[r2SCAN+U] NiCoSiO4 [No. 74]: incompressibility = 218 GPa
[DFT (PBE)] NdMg3 [Pm-3m]: mean atomic volume = 27 Å^3/atom; vs measured: NdMg3 (Fm-3m): volume = 25.23 Å³/atom (diffraction)
[hybrid DFT (HSE06)] Ac3SnSe3 [No. 5]: theoretical VBM–CBM gap = 0.5 eV
[DFT (PBE)] Ti2Mo2AlC3 [No. 194]: incompressibility = 225 GPa